| Compound | Symmetry | Method | Result | measured |
|---|---|---|---|---|
| GeBi2Te4 | #166 | LDA | mean atomic volume 31 A^3/atom | volume = 29.61 Å³/atom (diffraction) |
| SnSiO4 | #65 | PBEsol | enthalpy of formation -2.1 eV atom⁻¹ | - |